When FeCoPtNi(11-20) (R3m) (thickness t = 6.5 Å) is calculated with HSE06 (remark: doubtful: it includes the strain energy of another functional's geometry), the surface energy is 1.82 J/m2.
When an Ir_Ru center in TaRuP (Pnma) (1 out of 8) is calculated with optB88-vdW (remark: doubtful: it includes the strain energy of another functional's geometry), the substitution energy is 0.18 eV.
We ran MACE-MPA-0 (machine-learned potential) on Sc2AgGa2 (C2/m) and found that its volume is 19.6 Å³/atom.
When a neutral H_i center in TiNb2Al2 (P4/mbm) (supercell size: 30 atoms, reference: pure elements) is calculated with r²SCAN, the defect formation energy is -1.01 eV.
When a neutral V_Ga center (next to 4 P) in Ga4NP2As (Pmm2) (supercell size: 32 atoms, reference: pure elements) is calculated with PBEsol, the defect formation energy is 3.66 eV.
When Fe2Ni3Cu (P4/mmm) is calculated with HSE06, the net moment is 1.37 μB/atom.
We ran r²SCAN on a sheet of SnGeSe4 (C2/c) (1 layer) and found that its ionization energy is 6.12 eV.
We ran rVV10 on an isolated sheet of Ca2CdI6 (C2/m) (2L) and found that its electron affinity is 4.22 eV.
When ScAg2InO4(10-10) (P-3m1) (thickness t = 11.2 Å) is calculated with HSE12s, the computed band gap is 2.17 eV.
We ran r2SCAN+SOC on ruthenium monoboride(10-10) (P6_3/mmc) (thickness t = 4.9 Å) (remark: doubtful: it includes the strain energy of another functional's geometry) and found that its surface energy is 2.34 J/m2.
We ran r²SCAN on a Si_Ga center in beta-CoGa (1 out of 16) and found that its density of states within about 0.4 eV of the Fermi level is 0.471 states/eV per atom, its spin polarisation near the Fermi level is 24.01 %, its net spin moment of the cell is 6.991 μB and its largest spin moment on one atom is 0.749 μB.
When Fe2Pt2Ni3(001) (I4/mmm) (thickness t = 12.4 Å) is calculated with PET-OMat-S (machine-learned potential), the surface energy is 2.52 J/m2.
When a neutral Sn_Zn center (site 2 of 3) in CdZn3SnO6 (R3m) (33-atom host supercell) is calculated with ωB97X, the computed widest gap near the Fermi level is 4.818 eV and the computed gap between filled and empty levels is 4.818 eV.
When Pt4Cu5(100) (I4/mmm) (thickness t = 3.9 Å) is calculated with r²SCAN, the mean distance to the nearest neighbour is 2.507 Å, the distance between the film's outermost nuclei is 2.644 Å and the shortest distance between two atoms is 2.407 Å.
We ran r2SCAN+D3(BJ) on a neutral V_N center (next to 3 Al and 1 In) in InAlN2 (P3m1) (36-atom host supercell) (remark: doubtful) and found that its net spin moment of the cell is 0.475 μB and its largest spin moment on one atom is 0.016 μB.
We ran AM05 on a Sb_Zr center in rock-salt zirconium nitride (Fm-3m) (1 out of 16) (remark: doubtful: it includes the strain energy of another functional's geometry) and found that its substitution energy is 7.02 eV.
We ran PBEsol on a neutral Zn_i center in BaSrZn2 (R3m) (supercell size: 28 atoms, reference: pure elements) and found that its defect formation energy is 0.11 eV.
We ran r2SCAN+rVV10 on a neutral V_B center (site 3 of 6) in B3N2As (P3m1) (supercell size: 48 atoms, reference: pure elements) and found that its defect formation energy is -3.21 eV.
When Nb2VMo5 (I4/mmm) is calculated with r²SCAN, the lattice constant a is 6.330 Å and the lattice constant c is 6.336 Å.
When a Zn_Ge center in L21 MnCo2Ge (1 out of 8) is calculated with PET-OMat-S (machine-learned potential), the substitution energy is 0.53 eV.
When CaMg5As4(11-20) (P-3m1) (thickness t = 6.4 Å) is calculated with HISS, the computed band gap is 1.51 eV.
We ran HSE06 on TaSn2(010) (Fddd) (thickness t = 9.8 Å) (remark: doubtful: it includes the strain energy of another functional's geometry) and found that its surface energy is 1.33 J/m2.
When TiPo (P63/mmc) is calculated with PBEsol, the energy of formation is -0.23 eV/atom.
We ran rVV10 on HfZrVS6 (R3) and found that its elastic constant C13 is 14.27 GPa, its elastic constant C33 is 46.04 GPa, its elastic constant C44 is 10.16 GPa, its largest spin moment on one atom is 1.052 μB and its Poisson's ratio (Hill average) is 0.252.
We ran PBEsol on Y4Ni6TlInGe8 (I-42m) and found that its energy of formation is -0.60 eV/atom.
We ran MACE-MPA-0 (machine-learned potential) on YLu2Ni3In3 (Amm2) and found that its energy of formation is -0.51 eV/atom.
When In3Ga2P2Sb3 (C2) is calculated with WC, the computed gap between filled and empty levels is 0.049 eV.
When Ba2WO5 (Pnma) is calculated with PBEsol, the lattice constant a is 7.362 Å, the lattice constant b is 5.691 Å and the lattice constant c is 11.44 Å. Measurements on it find a = 7.383, b = 5.714, c = 11.47 Å (single crystal, single-crystal X-ray diffraction, on the paper's own axes).
When SrCoAsO6 (P312) is calculated with PBEsol, the volume is 12.3 Å³/atom.
We ran PBEsol on Sc7Ga5Ge6O30 (P1) and found that its energy of formation is -2.45 eV/atom.
When Au3Sn2Bi2(110) (C2/m) (thickness t = 4.0 Å) is calculated with PBEsol (remark: doubtful), the density of states within about 0.2 eV of the Fermi level is 0.474 states/eV per atom.
We ran PBEsol+SOC on CeTiGe(100) (P4/nmm) (thickness t = 8.0 Å) and found that its computed band gap is 0.00 eV. Experiment gives bulk CeTiGe (tetragonal, P4/nmm) a band gap of 0 eV (a metal, no gap).